Calculated properties

According to DFT (LDA), an isolated sheet of vanadium dioxide has a total magnetic moment per atom of 0.00 Bohr magnetons per atom.
According to DFT-PBEsol, ZnSiO3 (R3c) has a theoretical direct band gap of 3.668 eV.
At the DFT-PBE level, gamma-tellurium dioxide (#19) (+1% biaxial strain in the (100) plane) shows an average electron effective mass of 0.72 mₑ.
At the DFT-PBE level, zinc-blende aluminum phosphide (#216) shows a Poisson's ratio (Voigt–Reuss–Hill average) of 0.260, a Vickers hardness H_V from an empirical formula of 7.126 GPa, a longitudinal sound speed in the polycrystalline material of 7.939 km s⁻¹, a transverse sound velocity v_t of the polycrystalline aggregate of 4.524 km s⁻¹ and a Debye temperature from elastic wave velocities of 543.7 K. In the lab, it shows a Knoop hardness of 500 kgf/mm² (zincblende) and a Debye temperature of 687 K (300 K).
At the DFT-r2SCAN level, Mo2 Si6 W1 (#21) (+2% uniaxial strain along [100]) shows an average volume per atom of 13.5 Å³ per atom.
At the DFT-r2SCAN level, ordered ZrBr1.5Cl2.5 (#1) (+2% biaxial strain in the (001) plane, other dimensions held) shows a theoretical band-gap energy of 3.50 eV.
According to DFT-PBEsol, an isolated sheet of indium(III) chloride has an electron affinity (EA) of 4.17 eV.
According to DFT-r2SCAN, Fe1 Hf2 Nb1 O8 (#35) has a maximum local spin moment of 4.143 μB.
According to MACE-MPA-0 (machine-learned potential), rock-salt PbTe (Fm-3m) has an average volume per atom of 35.4 Å³ per atom. Measurements on PbTe (Fm-3m) find a volume of 33.73 Å³/atom (diffraction).
At the mBJ level, Ge1 Ni4 O8 Ti1 (#216) (remark: not the ground state) shows a theoretical band-gap energy of 3.32 eV.
At the MACE-MPA-0 (machine-learned potential) level, Cs1 Pt2 S3 (#166) (remark: without LO-TO splitting) shows a maximum zone-center phonon frequency (no LO-TO splitting) of 325 1/cm.
According to DFT (LDA), Hf1 S8 W3 (#187) (remark: doubtful: it includes the strain energy of another functional's geometry) has a formation enthalpy of -1.08 eV per atom.
At the DFT-PBEsol level, Ba2 O6 Sn1 Zr1 (#123) (+2.4% biaxial strain in the (110) plane, other dimensions held) shows a static relative permittivity of 44.3.
At the MACE-MPA-0 (machine-learned potential) level, carbon (#227) (remark: without LO-TO splitting) shows a maximum zone-center phonon frequency (no LO-TO splitting) of 1161 1/cm. Experiment gives it a highest zone-centre phonon of 1332 cm⁻¹ (diamond, single crystal, Raman).
At the DFT-PBEsol level, O6 Pb1 Sn2 Sr1 (#225) shows a theoretical direct band gap of 1.396 eV.
At the PBEsol+D3 level, 2H-silicon carbide (started as wurtzite) (remark: doubtful: it includes the strain energy of another functional's geometry) shows a total-energy difference E − E_P3m1 of 3.54 meV atom⁻¹.